Computed values

Zn2GaSi (Fm-3m) by DFT (PBE) (remark: doubtful: the k-mesh, or the interpolation on it, may be too coarse) => DOS within ~0.2 eV of EF 0.416 states/eV per atom, ⟨vF⟩ 10.68 10⁵ m/s
rock-salt silver monobromide by revPBE+D3(BJ) (remark: without LO-TO splitting) => ω_max(Γ) 103 cm⁻¹; vs experimental value: highest zone-centre phonon 85 cm⁻¹ (25 K, far-infrared reflection)
RhCo4Ni (#156), external pressure of 4 GPa by DFT (PBEsol) => DOS within ~0.2 eV of EF 1.266 states/eV per atom, spin polarization around the Fermi energy -42.91 %, highest spin moment of any atom 1.682 μ_B
AlGa3As2Sb2 (#1) by PET-OMat-S (machine-learned potential) => atomic volume 27.0 Å³ per atom
AgCrVO5 (#31) by PBE+U => highest spin moment of any atom 2.150 μ_B
CuIn (#221) by DFT (PBEsol) => atomic volume 16.7 Å³ per atom
Bi4S3Te3 (#10) by PBE+D3(BJ) => K0 35 GPa
PbBiFeTiO6 (#44), ε_biax = -1.5% in the (100) plane, all other strains zero by DFT (r2SCAN) => average nearest-neighbor distance 1.976 Å, shortest center-to-vertex distance in the Pb coordination polyhedron 2.511 Å, d_max from Pb to its first coordination shell 2.779 Å